Computed values

We ran optB88-vdW on monoclinic LaYNb2O8 (lanthanum yttrium niobium oxide) [C2] (remark: doubtful: it includes the strain energy of another functional's geometry) and found that its heat of formation is -3.51 eV per atom.

When orthorhombic Ga2AsCl [Pmn2_1] is calculated with LDA, the heat of formation is -0.56 eV per atom.

When rhombohedral TaMoB2 (tantalum molybdenum boride) [R-3m] is calculated with MACE-MPA-0 (machine-learned potential), the heat of formation is -0.47 eV per atom.

When tetragonal IrCoNiSi6 (iridium cobalt nickel silicide) [I4mm] is calculated with PBE, the heat of formation is -0.45 eV per atom.

When Zr2TiSnS8 [C2/m] (C2/m order with 33% unlike pairs) is calculated with PET-OMat-S+D3(BJ) (machine-learned potential), the heat of formation is -1.28 eV per atom.

We ran r2SCAN on rhombohedral B2NAs [R3m] (remark: doubtful: it includes the strain energy of another functional's geometry) and found that its heat of formation is 0.08 eV per atom.

When orthorhombic Ga2AlB3N6 [Amm2] is calculated with PET-MAD-S 1.6+D3(BJ) (machine-learned potential), the heat of formation is -0.67 eV per atom.

When rhombohedral MnNi2TiO6 (manganese nickel titanium oxide) [R3] is calculated with PBEsol, the heat of formation is -1.79 eV per atom.

We ran PET-OMat-S (machine-learned potential) on orthorhombic Mn3PtPdNi intermetallic [Pmm2] (remark: not the ground state) and found that its heat of formation is -0.20 eV per atom.

We ran PET-OMat-S (machine-learned potential) on hexagonal VWB4 (vanadium tungsten boride) [P-6m2] and found that its heat of formation is -0.47 eV per atom.

We ran PBE on ZnMnO3 [I4/mcm] (remark: doubtful: it includes the strain energy of another functional's geometry) and found that its heat of formation is -1.35 eV per atom.

When MoSnTe4 [P3m1] is calculated with rev-vdW-DF2, the heat of formation is 0.04 eV per atom.

We ran PBE on monoclinic NiAg3In8 intermetallic [C2] (remark: doubtful: it includes the strain energy of another functional's geometry) and found that its heat of formation is 0.01 eV per atom.

We ran PBE on CoZn [P6/mmm] (spins ferromagnetic) and found that its heat of formation is 0.09 eV per atom.

When YBi2 [Cmce] is calculated with r2SCAN+rVV10 (remark: doubtful: it includes the strain energy of another functional's geometry), the heat of formation is -0.68 eV per atom.

We ran r2SCAN on tetragonal MgPbO2 (magnesium lead oxide) [P4/nmm] (remark: doubtful: it includes the strain energy of another functional's geometry) and found that its heat of formation is -1.92 eV per atom.

We ran PBE on cubic Ta6Fe8Ni8Ge7 (tantalum iron nickel germanide) [Fm-3m] and found that its heat of formation is -0.27 eV per atom.

We ran PET-MAD-S 1.6 (machine-learned potential) on trigonal TaNbP2 (tantalum niobium phosphide) [P3m1] and found that its heat of formation is -0.19 eV per atom.

We ran PBE on orthorhombic HoNi2Ge (holmium nickel germanide) [Pnma] and found that its heat of formation is -0.64 eV per atom.

When MgSiAs2 [Pna21] is calculated with PET-OMat-S (machine-learned potential), the heat of formation is -0.30 eV per atom.

When orthorhombic Si7C4Ge3 [Imm2] is calculated with PBEsol, the heat of formation is 0.20 eV per atom.

We ran revTPSS on rhombohedral FePt intermetallic [R-3m] (remark: doubtful: it includes the strain energy of another functional's geometry) and found that its heat of formation is -0.09 eV per atom. As measured, FePt (P4/mmm) has a formation enthalpy of -45.9 kJ/mol (give or take 0.02).

When tetragonal CdSnTe2 (cadmium tin telluride) [P4mm] is calculated with LDA, the heat of formation is -0.01 eV per atom.

We ran r2SCAN on W2TiVO8 [Immm] (remark: not the ground state; doubtful: it includes the strain energy of another functional's geometry) and found that its heat of formation is -2.57 eV per atom.

We ran optB88-vdW on rhombohedral AgGaSSe [R3m] and found that its heat of formation is -0.11 eV per atom.

We ran PET-OMat-S (machine-learned potential) on orthorhombic NbTaSi2 (niobium tantalum silicide) [Pmmm] and found that its heat of formation is -0.26 eV per atom.

We ran PBE on trigonal Hf3Nb3C4 (hafnium niobium carbide) [P3m1] (remark: doubtful: it includes the strain energy of another functional's geometry) and found that its heat of formation is -0.59 eV per atom.

When trigonal SnPb4Si (tin lead silicide) [P3m1] is calculated with PBE, the heat of formation is 0.30 eV per atom.

When cubic K2AuBi intermetallic [F-43m] is calculated with PET-MAD-S 1.6 (machine-learned potential), the heat of formation is -0.29 eV per atom.

We ran PBEsol on SrZrO2 [R3m] and found that its heat of formation is -2.50 eV per atom.

We ran WC on tetragonal ScInN2 (scandium indium nitride) [I4_1/amd] (remark: doubtful: it includes the strain energy of another functional's geometry) and found that its heat of formation is -1.10 eV per atom.

When rhombohedral Y5N3P2 [R-3m] is calculated with PBE (remark: doubtful: it includes the strain energy of another functional's geometry), the heat of formation is -1.54 eV per atom.